DFT results

crystal	space group	system	theory	remark	magnetization M [μ_B/atom]	experiment
ZnCr2S4	Fd-3m	on the lattice of CdCr2S4	PW91	-	0.86	unstrained ZnCr2S4 (Fd-3m): saturation moment per atom = 0.8571 μB (single crystal, in a saturating field, 1.5 K, pulsed-field magnetisation)
TiTaAg2	P4/mmm	-	SCAN	-	0.23	-
barium yttrium nickel oxide (Ba$_{3}$YNiO$_{6}$)	R$\bar{3}$c, rhombohedral	-	DFT-r2SCAN	-	0.09	-
aluminum vanadium carbide (AlVC$_{2}$)	P3m1, trigonal	ε = +2% along [0001], all other strain components zero	DFT-PBEsol	-	0.02	-
KCrAs2S7	C2	+2.4% biaxial strain in the (001) plane	DFT-HSE06	-	0.27	-
MnFeCo$_{3}$Ni$_{3}$ intermetallic	P4mm, tetragonal	-	DFT-PBE	-	1.52	-
platinum vanadium oxide (Pt$_{2}$V$_{2}$O$_{7}$)	Fd$\bar{3}$m, cubic	-	DFT-r2SCAN	-	0.36	-
WCrO6	P4/mmm	-	WC	-	0.02	-
Fe2AlB2	Cmmm	+1.6% biaxial strain in the (001) plane	revPBE	-	0.51	unstrained Fe2AlB2 (orthorhombic Fe2AlB2 type, Cmmm): saturation moment per atom = 0.5 μB (powder, SQUID magnetometry)
MnFe$_{3}$Ni$_{3}$Co intermetallic	Pmm2, orthorhombic	under 9 GPa pressure	revPBE	-	1.63	-
vanadium niobium oxide (VNbO$_{4}$)	Cmmm, orthorhombic	-	DFT-PBE	-	0.32	-
NiFe	P-6m2	-	DFT-PBEsol	-	1.54	NiFe (alloy, Fm-3m): saturation moment per atom = 1.64 μB (magnetic induction)
Ba2FeNbO6	P4/mmm	at 7.5 GPa	r2SCAN+rVV10	-	0.48	-
PtFe intermetallic	Pm$\bar{3}$m, cubic	-	DFT-PBEsol	not the ground state	1.71	PtFe (L1_0, P4/mmm): saturation moment per atom = 1.7 μB (approximate value, magnetometry)
magnesium iron oxide (MgFeO$_{3}$)	R$\bar{3}$, rhombohedral	+3% (0001) biaxial strain	DFT-PBE	-	0.40	-
Co	Im-3m	-	DFT-r2SCAN	-	1.85	saturation moment per atom = 1.41 μB (bcc)
titanium cobalt silicide (Ti$_{3}$Co$_{2}$Si$_{3}$)	P6$_{3}$/mcm, hexagonal	-	DFT-PBE	-	0.00	-
Fe4Pd	I4/mmm	-	vdW-DF2	-	2.22	-
Mn$_{2}$CoNi intermetallic	P4/mmm, tetragonal	-	DFT (LDA)	-	2.23	-
CoBr2	-	sheet	DFT-PBEsol	-	0.99	-
Co$_{2}$GePt$_{2}$Si	P3m1, trigonal	-	DFT-PBE	-	0.18	-
TaCo intermetallic	P$\bar{6}$m2, hexagonal	-	DFT-PBEsol	-	0.44	-
Co$_{2}$NiCu intermetallic	Pmm2, orthorhombic	-	DFT-PBE	-	0.97	-
FeO$_{3}$Sb	P4mm, tetragonal	-	DFT-PBEsol	not the ground state	1.00	-
HgMn$_{5}$Se$_{2}$Te$_{4}$	P3m1, trigonal	-	DFT-HSE06	-	2.08	-
NiPt intermetallic	R$\bar{3}$m, rhombohedral	-	DFT-PBEsol	-	0.50	Ni0.5Pt0.5 (alloy, Fm-3m): saturation moment per atom = 0.22 μB (average moment per atom)
PbFeMoO5	P-1	-	DFT-r2SCAN	-	0.50	-
AlV3O6	R3	+1.2% uniaxial strain along [0001]	DFT-PBE	-	0.60	-
chromium manganese oxide (CrMn$_{3}$O$_{8}$)	C2/m, monoclinic	uniaxially strained by -1.6% along [001]	optB88-vdW	-	0.09	-
ferrous chloride (FeCl$_{2}$)	P4$_{2}$/mnm, tetragonal	-1.6% (001) biaxial strain	DFT-PBE	not the ground state	1.33	unstrained FeCl2 (R-3m): saturation moment per atom = 1.467 μB (single crystal, in a saturating field, 4.2 K, saturation magnetisation above the metamagnetic transition)
gadolinium ruthenium silver oxide (Gd$_{2}$RuAgO$_{6}$)	P2$_{1}$/c, monoclinic	-	PBE+U	-	0.00	-
C$_{3}$Co$_{2}$Na$_{2}$O$_{9}$	Amm2, orthorhombic	-	PBE+U	-	0.00	-